Experimentally, GaN (F-43m) has a C11 of 285 GPa (4.7 K, picosecond acoustics). Experimentally, GaN (F-43m) has a Young's modulus of 293 GPa (film, Berkovich nanoindentation), a C12 of 149 GPa (film, 515 nm, 295 K, surface Brillouin scattering) and a C44 of 157.7 GPa (film, 515 nm, 295 K, surface Brillouin scattering). Experimentally, GaN (P63mc) has a shear modulus of 118 GPa and a Poisson's ratio of 0.183 (298 K). Calculations on zinc blende GaN in #216 with PBE yield an arithmetic mean of the Voigt and Reuss shear moduli of 102.4 GPa, a Young's modulus E in the Hill approximation of 256.3 GPa, a single-crystal elastic constant C11 of 253.1 GPa, a single-crystal elastic constant C12 of 131.2 GPa, a single-crystal elastic constant C44 of 145.0 GPa and a VRH Poisson's ratio of 0.251. With PET-OMat-S (machine-learned potential), we obtain for BiSb3Se3Te3 in #8 an arithmetic mean of the Voigt and Reuss shear moduli of 13.93 GPa, a Young's modulus E in the Hill approximation of 32.69 GPa, a VRH Poisson's ratio of 0.173, a longitudinal acoustic velocity (polycrystalline average) of 2.438 km/s, a polycrystalline transverse sound velocity of 1.532 km/s and an elastic Debye temperature θD of 155.9 K. With SevenNet-0 (machine-learned potential), we obtain for GaAl6N7 in #160 an arithmetic mean of the Voigt and Reuss shear moduli of 97.37 GPa, a Young's modulus E in the Hill approximation of 250.9 GPa, a single-crystal elastic constant C11 of 364.4 GPa, a single-crystal elastic constant C12 of 131.8 GPa, a single-crystal elastic constant C13 of 97.84 GPa and a single-crystal elastic constant C33 of 396.9 GPa. Calculations on HfZrN2 in #51 with MACE-MPA-0 (machine-learned potential) yield an arithmetic mean of the Voigt and Reuss shear moduli of 148.3 GPa, a Young's modulus E in the Hill approximation of 371.7 GPa and a VRH Poisson's ratio of 0.253. Calculations on MnSb4 in #2 with MACE-MPA-0 (machine-learned potential) yield an arithmetic mean of the Voigt and Reuss shear moduli of 22.85 GPa, a Young's modulus E in the Hill approximation of 55.97 GPa, a frequency of the highest optical mode at Γ in the computed cell of 220.3 cm⁻¹, a VRH Poisson's ratio of 0.225, a longitudinal acoustic velocity (polycrystalline average) of 3.126 km/s and a polycrystalline transverse sound velocity of 1.862 km/s. With PET-OMat-S+D3(BJ) (machine-learned potential), we obtain for Bi2Sb2SeTe5 in Pm an arithmetic mean of the Voigt and Reuss shear moduli of 17.37 GPa, a Young's modulus E in the Hill approximation of 45.06 GPa and a VRH Poisson's ratio of 0.297. Calculations on Mg5ZnGaAl3O12 in #8 with MACE-MPA-0 (machine-learned potential) yield an arithmetic mean of the Voigt and Reuss shear moduli of 47.18 GPa, a Young's modulus E in the Hill approximation of 128.3 GPa, a frequency of the highest optical mode at Γ in the computed cell of 733.3 cm⁻¹, an E_mix (ref. Zn6GaAl3O12 and Mg6GaAl3O12, both Cm) of -4.662 meV atom⁻¹, a VRH Poisson's ratio of 0.359 and a longitudinal acoustic velocity (polycrystalline average) of 7.704 km/s. Calculations on CuAu-ordered Ga2SbAs in #115 with PBEsol yield an arithmetic mean of the Voigt and Reuss shear moduli of 34.31 GPa, a Young's modulus E in the Hill approximation of 86.48 GPa, an E_mix (ref. GaSb and GaAs, both F-43m) of 28.01 meV atom⁻¹, a VRH Poisson's ratio of 0.260, a longitudinal acoustic velocity (polycrystalline average) of 4.420 km/s and a polycrystalline transverse sound velocity of 2.516 km/s. With PET-OMat-S (machine-learned potential), we obtain for ScVSi2 in #26 an arithmetic mean of the Voigt and Reuss shear moduli of 82.19 GPa, a Young's modulus E in the Hill approximation of 202.6 GPa, a VRH Poisson's ratio of 0.233, a longitudinal acoustic velocity (polycrystalline average) of 7.583 km/s, a polycrystalline transverse sound velocity of 4.476 km/s and an elastic Debye temperature θD of 593.6 K. With PET-OMAD-S (machine-learned potential), we obtain for In3GaSb4 in #215 an arithmetic mean of the Voigt and Reuss shear moduli of 21.32 GPa, a Young's modulus E in the Hill approximation of 54.76 GPa, a frequency of the highest optical mode at Γ in the computed cell of 190.8 cm⁻¹, an E_mix (ref. InSb and GaSb, both F-43m) of 9.75 meV atom⁻¹, a VRH Poisson's ratio of 0.284 and an estimated Vickers hardness (empirical correlation) of 3.219 GPa. With MACE-MPA-0 (machine-learned potential), we obtain for CoCu5 in #10 an arithmetic mean of the Voigt and Reuss shear moduli of 55.65 GPa, a Young's modulus E in the Hill approximation of 147.3 GPa, a VRH Poisson's ratio of 0.323, a longitudinal acoustic velocity (polycrystalline average) of 4.917 km/s, a polycrystalline transverse sound velocity of 2.513 km/s and an elastic Debye temperature θD of 367.9 K. With PET-OMat-S (machine-learned potential), we obtain for Mn2GaAl in Pmmm an arithmetic mean of the Voigt and Reuss shear moduli of 79.33 GPa and a Young's modulus E in the Hill approximation of 196.4 GPa. Calculations on TaVP2 in #5 with PET-OMat-S (machine-learned potential) yield an arithmetic mean of the Voigt and Reuss shear moduli of 102.2 GPa, a Young's modulus E in the Hill approximation of 256.9 GPa and a VRH Poisson's ratio of 0.257. With PET-OMAD-S (machine-learned potential), we obtain for MgZn3Si4N8 in #1 an arithmetic mean of the Voigt and Reuss shear moduli of 111.9 GPa, a Young's modulus E in the Hill approximation of 281.4 GPa, a frequency of the highest optical mode at Γ in the computed cell of 922.7 cm⁻¹, an E_mix (ref. ZnSiN2 and MgSiN2, both Pna21) of -1.092 meV atom⁻¹, a VRH Poisson's ratio of 0.257 and a longitudinal acoustic velocity (polycrystalline average) of 8.766 km/s. With MACE-MPA-0 (machine-learned potential), we obtain for TiWCr2C2 in P4mm an arithmetic mean of the Voigt and Reuss shear moduli of 143.5 GPa, a Young's modulus E in the Hill approximation of 368.1 GPa, a single-crystal elastic constant C11 of 476.7 GPa, a single-crystal elastic constant C12 of 258.6 GPa, a single-crystal elastic constant C13 of 142.5 GPa and a single-crystal elastic constant C33 of 500.6 GPa. Calculations on Hg2SSe in #186 with PBE (remark: doubtful) yield an arithmetic mean of the Voigt and Reuss shear moduli of 13.61 GPa, a Young's modulus E in the Hill approximation of 37.19 GPa, a single-crystal elastic constant C11 of 65.01 GPa, a single-crystal elastic constant C12 of 40.89 GPa, a single-crystal elastic constant C13 of 31.86 GPa and a single-crystal elastic constant C33 of 77.39 GPa. With AM05, we obtain for In4GaPAs4 in #119 (remark: doubtful) an arithmetic mean of the Voigt and Reuss shear moduli of 29.25 GPa, a Young's modulus E in the Hill approximation of 75.14 GPa, a single-crystal elastic constant C11 of 101.2 GPa, a single-crystal elastic constant C12 of 27.93 GPa, a single-crystal elastic constant C13 of 44.64 GPa and a single-crystal elastic constant C33 of 86.60 GPa. With PET-MAD-S 1.6 (machine-learned potential), we obtain for KNaPdH4 in #119 an arithmetic mean of the Voigt and Reuss shear moduli of 9.42 GPa, a Young's modulus E in the Hill approximation of 24.26 GPa, a frequency of the highest optical mode at Γ in the computed cell of 1931 cm⁻¹, an E_mix (ref. Na2PdH4 and K2PdH4, both I4/mmm) of 25.57 meV atom⁻¹, a VRH Poisson's ratio of 0.287 and a longitudinal acoustic velocity (polycrystalline average) of 3.527 km/s. With PBEsol, we obtain for Na4BaS2I2 in #123 an arithmetic mean of the Voigt and Reuss shear moduli of 7.48 GPa, a Young's modulus E in the Hill approximation of 19.97 GPa, a single-crystal elastic constant C11 of 33.89 GPa and a single-crystal elastic constant C12 of 20.25 GPa. Calculations on K8SeS3 in Pm-3m with PET-OMat-S+D3(BJ) (machine-learned potential) yield an arithmetic mean of the Voigt and Reuss shear moduli of 8.58 GPa, a Young's modulus E in the Hill approximation of 22.35 GPa, a frequency of the highest optical mode at Γ in the computed cell of 180.2 cm⁻¹, an E_mix (ref. K2Se and K2S, both Fm-3m) of 2.182 meV atom⁻¹, a VRH Poisson's ratio of 0.302 and a longitudinal acoustic velocity (polycrystalline average) of 3.897 km/s. Calculations on In4GaSbAs4 in #44 with MACE-MPA-0+D3(BJ) (machine-learned potential) yield an arithmetic mean of the Voigt and Reuss shear moduli of 21.39 GPa, a Young's modulus E in the Hill approximation of 56.88 GPa, a frequency of the highest optical mode at Γ in the computed cell of 244.9 cm⁻¹, an E_mix (ref. In4GaSb5 and In4GaAs5, both Imm2) of 0.404 meV atom⁻¹, a VRH Poisson's ratio of 0.329 and an estimated Vickers hardness (empirical correlation) of 3.231 GPa. Calculations on Sr2MnSnO6 in P-3m1 with SevenNet-l3i5 (machine-learned potential) yield an arithmetic mean of the Voigt and Reuss shear moduli of 17.86 GPa, a Young's modulus E in the Hill approximation of 49.30 GPa, a single-crystal elastic constant C11 of 116.8 GPa, a single-crystal elastic constant C12 of 36.39 GPa, a single-crystal elastic constant C13 of 23.17 GPa and a single-crystal elastic constant C33 of 242.1 GPa. Calculations on LaSc7 in #187 with PET-OMat-S (machine-learned potential) yield an arithmetic mean of the Voigt and Reuss shear moduli of 22.58 GPa, a Young's modulus E in the Hill approximation of 58.31 GPa, a frequency of the highest optical mode at Γ in the computed cell of 193.6 cm⁻¹, a VRH Poisson's ratio of 0.291, a longitudinal acoustic velocity (polycrystalline average) of 4.609 km/s and a polycrystalline transverse sound velocity of 2.502 km/s. Calculations on Ga3Sc2AlN6 in #157 with MACE-MPA-0 (machine-learned potential) yield an arithmetic mean of the Voigt and Reuss shear moduli of 67.51 GPa, a Young's modulus E in the Hill approximation of 175.2 GPa, a single-crystal elastic constant C11 of 244.8 GPa, a single-crystal elastic constant C12 of 111.9 GPa, a single-crystal elastic constant C13 of 86.37 GPa and a single-crystal elastic constant C33 of 241.2 GPa. With PBEsol, we obtain for L12 PdPt3 an arithmetic mean of the Voigt and Reuss shear moduli of 71.93 GPa, a Young's modulus E in the Hill approximation of 198.2 GPa, a frequency of the highest optical mode at Γ in the computed cell of 210.6 cm⁻¹, a VRH Poisson's ratio of 0.378, a longitudinal acoustic velocity (polycrystalline average) of 4.349 km/s and a polycrystalline transverse sound velocity of 1.930 km/s. Calculations on GaScAl2O6 in #146 with MACE-MPA-0 (machine-learned potential) yield an arithmetic mean of the Voigt and Reuss shear moduli of 98.01 GPa, a Young's modulus E in the Hill approximation of 252.4 GPa, a single-crystal elastic constant C11 of 367.1 GPa, a single-crystal elastic constant C12 of 158.6 GPa, a single-crystal elastic constant C13 of 110.2 GPa and a single-crystal elastic constant C33 of 306.2 GPa. With PBEsol, we obtain for Sr2ZrPbO6 in #225 an arithmetic mean of the Voigt and Reuss shear moduli of 71.06 GPa, a Young's modulus E in the Hill approximation of 183.3 GPa, a single-crystal elastic constant C11 of 280.7 GPa, a single-crystal elastic constant C12 of 78.12 GPa, a single-crystal elastic constant C44 of 55.87 GPa and a frequency of the highest optical mode at Γ in the computed cell of 797.3 cm⁻¹. Calculations on CaCuPt4 in #65 with PET-OMAD-S (machine-learned potential) yield an arithmetic mean of the Voigt and Reuss shear moduli of 68.19 GPa, a Young's modulus E in the Hill approximation of 179.4 GPa, a frequency of the highest optical mode at Γ in the computed cell of 264.1 cm⁻¹, an E_mix (ref. CaCu5 and CaPt5, both P6/mmm) of -55.70 meV atom⁻¹, a VRH Poisson's ratio of 0.316 and a longitudinal acoustic velocity (polycrystalline average) of 4.202 km/s. Calculations on Ag3In2BiO6 in #12 with PBEsol yield an arithmetic mean of the Voigt and Reuss shear moduli of 27.18 GPa, a Young's modulus E in the Hill approximation of 75.54 GPa, a frequency of the highest optical mode at Γ in the computed cell of 576.0 cm⁻¹, a VRH Poisson's ratio of 0.390, a longitudinal acoustic velocity (polycrystalline average) of 4.454 km/s and a polycrystalline transverse sound velocity of 1.895 km/s. Calculations on CoCuO4 in #65 with MACE-MPA-0 (machine-learned potential) yield an arithmetic mean of the Voigt and Reuss shear moduli of 31.51 GPa and a Young's modulus E in the Hill approximation of 88.49 GPa. Calculations on Mn2ZrSnO6 in #146 with rigid-ion Morse (force field) (remark: not the ground state) yield an arithmetic mean of the Voigt and Reuss shear moduli of 90.91 GPa, a Young's modulus E in the Hill approximation of 231.7 GPa, a frequency of the highest optical mode at Γ in the computed cell of 837.3 cm⁻¹, an E_mix (ref. MnZrO3 and MnSnO3, both R3c) of 0.695 meV atom⁻¹, a VRH Poisson's ratio of 0.274 and a longitudinal acoustic velocity (polycrystalline average) of 7.154 km/s. With MACE-MPA-0 (machine-learned potential), we obtain for Hf2TaC3 in #139 an arithmetic mean of the Voigt and Reuss shear moduli of 227.8 GPa, a Young's modulus E in the Hill approximation of 552.0 GPa, a single-crystal elastic constant C11 of 617.7 GPa, a single-crystal elastic constant C12 of 193.4 GPa, a single-crystal elastic constant C13 of 146.0 GPa and a single-crystal elastic constant C33 of 665.5 GPa.